Computed values

Compound	Space group	Functional	Result	observed
triclinic C8H6EuNO8	#2	r2SCAN+rVV10	average volume per atom 11 Å³ per atom	volume = 11.24 Å³/atom (93 K, diffraction)
Cs2Cu2P6O18·8H2O	P-1	r2SCAN+U	energy above the hull (EAH) 27 meV per atom; mass density 2.82 g/cc	-
orthorhombic Ta6Mn5Fe	#71	DFT-r2SCAN	K_0 246 GPa	-
orthorhombic CsUIrS3	#63	r2SCAN+rVV10	closest Ir–S contact distance 2.30 Å; closest U–S contact distance 2.69 Å; closest Cs–S contact distance 3.44 Å	-
orthorhombic Ca7In3N2	#65	DFT-r2SCAN	Ca 3d partial density of states at the Fermi level per eV per Ca atom 0.29; In 5s partial density of states at the Fermi level per eV per In atom 0.022; In 5p partial density of states at the Fermi level per eV per In atom 0.97; N 2p partial density of states at the Fermi level per eV per N atom 0.091	-
tetragonal CaNi4Ge2	#136	DFT-r2SCAN	Ca 3d partial density of states at the Fermi level per eV per Ca atom 0.28; Ni 3d partial density of states at the Fermi level per eV per Ni atom 0.67; Ge 4s partial density of states at the Fermi level per eV per Ge atom 0.041; Ge 4p partial density of states at the Fermi level per eV per Ge atom 0.46	-
orthorhombic Ca4Cu3Si	#25	DFT-r2SCAN	ρλ figure of merit along the worst transport axis 52.3 ×10⁻¹⁶ Ω m²	-
Hf15SiO32	P1	DFT-r2SCAN	electron effective mass 2.70 m_e	-
monoclinic RbLiRe2O8	#12	DFT-HSE06	calculated E_gap 5.7 eV	-
hexagonal Ti3Ni2Ga3	#189	DFT-r2SCAN	Ti 3d orbital occupancy per atom 2.9; occupied Ti 3d band centre relative to E_F -2.15 eV; Ni 3d orbital occupancy per atom 8.8; occupied Ni 3d band centre relative to E_F -2.77 eV; Ga 4s orbital occupancy per atom 1.1; occupied Ga 4s band centre relative to E_F -6.98 eV	-
monoclinic Cu2ZrSe2S	#12	DFT-HSE06	calculated smallest direct band-gap energy E_g,dir 1.44 eV; calculated SOC-corrected band gap 1.08 eV	-
orthorhombic Sr2LaTa3O11	#71	DFT-r2SCAN	r2SCAN-calculated gap in the absence of spin-orbit effects 3.59 eV	-
rhombohedral Na2IrTeO6	#146	DFT-r2SCAN	density of states effective mass for electrons 10 m_e; CB effective density of states at 300 K 8.5e+20 cm⁻³; ΔE to next CB (same spin) 0.01 eV; separation between the spin-up and spin-down conduction band minima 1.61 eV; hole effective mass 8.6 m_e; valence-band density-of-states effective mass 9.9 m_e	-
cubic elemental bismuth	#229	r2SCAN+rVV10	calculated E_gap 0.0 eV	Bi (phase not stated): band gap = 0.8 eV (monolayer, planar honeycomb bonded to SiC(0001), topologically nontrivial gap)
triclinic C14H14O2Se	#2	r2SCAN + spin-orbit coupling	valence-band spin splitting Δ_v 0.00 meV; spin-splitting coefficient α_VB 0.00 eV Å; conduction-band spin splitting Δ_c 0.00 meV; SOC-induced spin-splitting parameter α (conduction band) 0.00 eV Å	-
triclinic C14H9ClN4O5S	#2	r2SCAN+rVV10	closest H–N contact distance 1.01 Å; closest C–H contact distance 1.08 Å; closest O–N contact distance 1.22 Å; closest C–O contact distance 1.23 Å; closest C–N contact distance 1.34 Å; nearest-neighbour spacing d(C–C) 1.38 Å	-
orthorhombic Zr3IrCu2	#65	DFT-r2SCAN	C_abs/V of a small sphere in water (400–700 nm) 21 μm²/μm³; C_abs/V of a small sphere in water (700–1350 nm) 4.3 μm²/μm³	-
distorted trirutile CrTa2O6	-	r2SCAN+U	total magnetic moment per atom 0.0 μB per atom	-
orthorhombic Y8Ru3Au2	#65	DFT-r2SCAN	mean Bader basin volume V_Bader of Y 18.3 Å^3; mean Bader basin volume V_Bader of Ru 33.5 Å^3; mean Bader basin volume V_Bader of Au 41.7 Å^3	-
monoclinic Sr2ZnGa3	#8	DFT-r2SCAN	L* (CIELAB colour) 80; colour parameter a* -5; b* (CIELAB color) 0.00; colour coordinate C* (CIELAB) 5	-
monoclinic Ti2Ta2Mo3	#12	DFT-r2SCAN	elastic constant C44 53.4 GPa; elastic constant C55 72.9 GPa; elastic constant C66 82.3 GPa; elastic constant C15 -9.8 GPa; elastic constant C25 3.9 GPa; elastic constant C35 11.3 GPa	-
rhombohedral scandium trihydroxide	#148	DFT-r2SCAN	density of states effective mass for electrons 4.7 m_e; CB effective density of states at 300 K 2.5e+20 cm⁻³; energy offset of the second conduction band from the first 0.00 eV; hole effective mass 6.9 m_e; valence-band density-of-states effective mass 15 m_e; valence band effective density of states N_v at 300 K 1.5e+21 cm⁻³	-
monoclinic Zr2NbS6	#12	r2SCAN+rVV10	mean Bader effective charge Q_B of Zr 2.13 e; mean Bader effective charge Q_B of Nb 1.92 e; mean Bader effective charge Q_B of S -1.03 e	-
orthorhombic Hf4Ru3Zn	#47	DFT-r2SCAN	N(E_F) with SOC 0.20 per eV per atom; cohesive energy with SOC 6.18 eV per atom	-